Computed values

crystal; symmetry; system; method; volume [Å³ per atom]; experiment
AlCuAu2; Fm-3m; -; r²SCAN; 15.1; -
EuRbF3; Pnma; -; GGA-PBE; 21.2; -
LiBC2N4; Pc; -; r²SCAN; 6.1; -
Au2KP3; C2/c; -; r2SCAN+rVV10; 21.5; -
Pd2CsF5; Imma; -; r2SCAN+rVV10; 16.7; volume = 17.03 Å³/atom (diffraction)
Ba13O; R3; no spin; r²SCAN; 63.7; -
Rh2LiB2; Fddd; -; r²SCAN; 13.5; -
MnMg2N2; I4/mmm; -; r²SCAN; 11.8; -
Pb4GaCs3; Cmcm; -; r²SCAN; 49.4; -
K3LaSb2; Ibam; -; r2SCAN+rVV10; 44.0; -
Fe12Ca; I4/mmm; -; r²SCAN; 13.3; -
NiYAs; P63/mmc; -; GGA-PBE; 18.4; -
Mn4NaO8; F-43m; -; r²SCAN; 10.7; -
Sr2Sb2O2S3; P2/c; -; r²SCAN; 22.4; -
PbSiO4; I41/amd; -; r²SCAN; 11.6; -
CrS; Cmcm; -; r²SCAN; 16.1; CrS (P63/mmc): volume = 14.81 Å³/atom (diffraction)